Calculated properties

Calculations on Sc5AgSe8 (space group F-43m) with PET-OMat-S (machine-learned potential) yield a Hill-averaged shear modulus G_H of 14.53 GPa, a VRH-averaged elastic modulus E of 40.23 GPa, a C11 of 70.18 GPa, a C12 of 52.00 GPa, a C44 of 19.89 GPa and a maximum zone-centre phonon frequency ω_max of the modelled cell of 286.7 cm-1.
With DFT (PBEsol), we obtain for a neutral missing yttrium atom in Pd3YMg2 (space group #123) (24-atom cell, from the pure elements) a ΔE_f of 2.87 eV.
With DFT (PBEsol), we obtain for a manganese-for-nickel substitution in GaNi4Sc (space group #216) (1 in 16) a D(E) averaged from about 0.4 eV below to about 0.4 eV above E_F of 0.753 states/eV per atom, a spin polarisation of the electronic states near the Fermi level of -1.23 %, a total spin magnetic moment of the cell of 3.193 Bohr magnetons and a highest spin magnetic moment among all atomic sites of 2.537 Bohr magnetons.
With DFT (PBEsol), we obtain for a lead-for-tin substitution (next to 3 Au and 1 Sb) in Sn2Au2Sb (space group #36) (1 in 12) a D(E) averaged from about 0.4 eV below to about 0.4 eV above E_F of 0.389 states/eV per atom.
With HSE12, we obtain for Al2MnGe(001) surface (space group #63) (15.7 Å film) a net spin moment of 0.61 μ_B/atom.
Calculations on Ga3VNb4(101) surface (space group #140) (8.9 Å film) with DFT (PBEsol) yield a surface energy of 2.40 J/m^2.
With hybrid DFT (HSE06), we obtain for a neutral missing manganese atom in MnK4Br6 (space group #167) (44-atom cell) a calculated maximum gap around the Fermi energy of 2.458 eV, a calculated energy separation between the highest filled and lowest empty states of 1.036 eV, a total spin magnetic moment of the cell of 13 Bohr magnetons and a highest spin magnetic moment among all atomic sites of 4.667 Bohr magnetons.
Calculations on a neutral hydrogen interstitial defect in HgScRbBr6 (space group #149) (27-atom cell, from the pure elements) with DFT (r2SCAN) (remark: doubtful: a missing or small moment may come from starting with too little spin, or none) yield a ΔE_f of 1.62 eV.
Calculations on a tungsten-for-arsenic substitution (3-fold site) in As2Se3 (space group #12) (1 in 12) with PBEsol+SOC (remark: doubtful: the moment doesn't fit the electron count, so bands are partly filled on this k-mesh) yield a calculated maximum gap around the Fermi energy of 0.312 eV and a calculated energy separation between the highest filled and lowest empty states of 0.000 eV. In the lab, undoped As2Se3 (P21/c) shows a band gap of 1.99 eV (single crystal, 10 K, electroabsorption).
Calculations on an indium-for-palladium substitution in Pd2B (space group #58) (1 in 16) with DFT (PBEsol) yield a substitutional energy of 1.49 eV.
With DFT (PBEsol), we obtain for Ag substituting for Pd in Cs2PdSb2 (space group C2/c) (1 in 6) a substitutional energy of 0.93 eV.
With DFT (r2SCAN), we obtain for a cadmium-for-silver substitution (next to 8 Ag and 4 Ga) in SnGaAg6 (space group #123) (1 in 24) a lattice parameter a of 4.187 angstrom, a lattice parameter c of 8.215 angstrom, an average distance from the impurity site to the 12 nearest atoms of 2.931 angstrom and a volumetric strain based on volume per atom of 0.638 %.
With r2SCAN+rVV10, we obtain for PdSe6Cl2 (space group #14) a lattice parameter a of 4.291 angstrom, a lattice parameter b of 8.493 angstrom and a lattice parameter c of 12.96 angstrom.
Calculations on a tin-for-germanium substitution (site 2 of 3) in Rh2YLaGe4 (space group #12) (1 in 16) with hybrid DFT (HSE06) yield a substitutional energy of 0.45 eV.
With hybrid DFT (HSE06), we obtain for a neutral missing oxygen atom in scheelite-type VScO4 (24-atom cell) a calculated energy separation between the highest filled and lowest empty states of 2.510 eV, a total spin magnetic moment of the cell of 2 Bohr magnetons and a highest spin magnetic moment among all atomic sites of 0.825 Bohr magnetons.
With DFT (r2SCAN), we obtain for CuGdS2(100) surface (space group #14) (12.5 Å film) an E_vac − E_CBM of 3.18 eV.